Computed values

With DFT-PBE, we obtain for MnGa4 (space group Im-3m) (-1% uniaxial strain along [110]) (remark: doubtful) a density of states within about 0.4 eV of the Fermi level of 0.350 states/eV per atom.

Calculations on TiMo3Co8 (space group P-4m2) with DFT (r2SCAN) yield a density of states within about 0.4 eV of the Fermi level of 1.105 states/eV per atom, a spin polarisation near the Fermi level of -21.01 % and a largest spin moment on one atom of 1.639 μB.

Calculations on β-Fe2PO5 (+2% biaxial strain in the (001) plane) with DFT-PBEsol yield a density of states within about 0.4 eV of the Fermi level of 0.330 states/eV per atom, a largest spin moment on one atom of 3.713 μB and a mean in-plane stress, positive in tension of 5.693 GPa. In experiments on unstrained Fe2PO5 (Pnma), the ordered moment is 4.22 μB (for Fe, the larger of two iron sites, at 12.1 K).

With DFT (LDA), we obtain for CoPt4Pd3Si8 (space group Pm) (+3.6% uniaxial strain along [100]) a density of states within about 0.4 eV of the Fermi level of 0.269 states/eV per atom.

With DFT (LDA), we obtain for Co3Ru5MoNb3 (space group Pmm2) (+2% uniaxial strain along [001], other dimensions held) a density of states within about 0.4 eV of the Fermi level of 1.041 states/eV per atom, an energy relative to the unstrained cell of 6.115 meV/atom and a uniaxial stress, positive in tension of 7.330 GPa.

Calculations on Ge2C (space group P3m1) (at 2 GPa) with DFT-PBEsol yield a density of states within about 0.4 eV of the Fermi level of 0.149 states/eV per atom.

Calculations on VTiNb2O8 (space group Cm) (-0.8% biaxial strain in the (001) plane) with DFT-PBEsol yield a density of states within about 0.4 eV of the Fermi level of 0.389 states/eV per atom, a spin polarisation near the Fermi level of 63.23 %, a largest spin moment on one atom of 1.231 μB, an energy relative to the unstrained cell of 1.583 meV/atom and a mean in-plane stress, positive in tension of -2.696 GPa.

Calculations on FeO (space group I-4m2) (at 1.5 GPa) with MS2 yield a density of states within about 0.4 eV of the Fermi level of 0.369 states/eV per atom and a largest spin moment on one atom of 2.982 μB. As measured, FeO (Fm-3m) has an ordered moment of 4.03 μB (for Fe, for the composition Fe₀.₉₉O, at 8 K, by neutron diffraction, on a powder).

With DFT (LDA), we obtain for Ni3CoSi8 (space group P4/mmm) (+1.12% shear strain between [110] and [001]) a density of states within about 0.4 eV of the Fermi level of 0.192 states/eV per atom, an energy relative to the unstrained cell of 0.557 meV/atom and a shear stress of 1.284 GPa.

With DFT-PBE, we obtain for Zn4S5F3 (space group Imm2) a density of states within about 0.4 eV of the Fermi level of 0.216 states/eV per atom.

Calculations on PtAs2 (space group P-3m1) (started as C2/m) with rSCAN yield a density of states within about 0.4 eV of the Fermi level of 0.408 states/eV per atom.

Calculations on ZrTaC2 (space group P2/m) with PBE+rVV10L yield a density of states within about 0.4 eV of the Fermi level of 0.272 states/eV per atom.

With DFT (LDA), we obtain for Mg4WSiO8 (space group P3m1) a density of states within about 0.4 eV of the Fermi level of 0.426 states/eV per atom.

Calculations on SbB2N3 (space group P3m1) with rev-vdW-DF2 yield a density of states within about 0.4 eV of the Fermi level of 0.105 states/eV per atom.

With DFT (LDA), we obtain for Au3Bi2PS6 (space group P-3m1) a density of states within about 0.4 eV of the Fermi level of 0.264 states/eV per atom.

Calculations on HfZrNbN3 (space group P-3m1) with DFT-PBE yield a density of states within about 0.4 eV of the Fermi level of 0.394 states/eV per atom.

Calculations on Cr3P (space group I-4) with DFT (LDA) (remark: doubtful: the average over energy may be far from the value at the Fermi level itself, and can even change the other way) yield a density of states within about 0.4 eV of the Fermi level of 1.022 states/eV per atom.

With DFT-PBE, we obtain for Mo2TiNbTe8 (space group Pmm2) a density of states within about 0.4 eV of the Fermi level of 0.639 states/eV per atom.

Calculations on NaYIr5Cu5 (space group Cmm2) (on the lattice of NaYIr5Au5) with vdW-DF-cx yield a density of states within about 0.4 eV of the Fermi level of 0.770 states/eV per atom.

Calculations on Fe3TlTe3 (space group P63/m) (+2% uniaxial strain along [0001]) with DFT (r2SCAN) yield a density of states within about 0.4 eV of the Fermi level of 0.649 states/eV per atom, a spin polarisation near the Fermi level of -0.70 % and a largest spin moment on one atom of 2.476 μB.

Calculations on orthorhombic TiNiSi (space group Pnma) (-3% uniaxial strain along [010]) with DFT-PBE yield a density of states within about 0.4 eV of the Fermi level of 0.540 states/eV per atom, an energy relative to the unstrained cell of 7.123 meV/atom and a uniaxial stress, positive in tension of -5.516 GPa.

With DFT-PBEsol, we obtain for NbInTe4 (space group Imma) (on the lattice of BiNbTe4) a density of states within about 0.4 eV of the Fermi level of 0.606 states/eV per atom.

Calculations on InAlTi6C2 (space group Pmma) (+1.5% biaxial strain in the (100) plane) with DFT-PBEsol yield a density of states within about 0.4 eV of the Fermi level of 0.696 states/eV per atom, an energy relative to the unstrained cell of 5.498 meV/atom and a mean in-plane stress, positive in tension of 4.830 GPa.

Calculations on B6N5Sb (space group Cm) with GFN1-xTB (tight binding) (remark: doubtful: it relaxed to a cell whose proportions differ from the given one's by over 8%) yield a density of states within about 0.4 eV of the Fermi level of 0.113 states/eV per atom.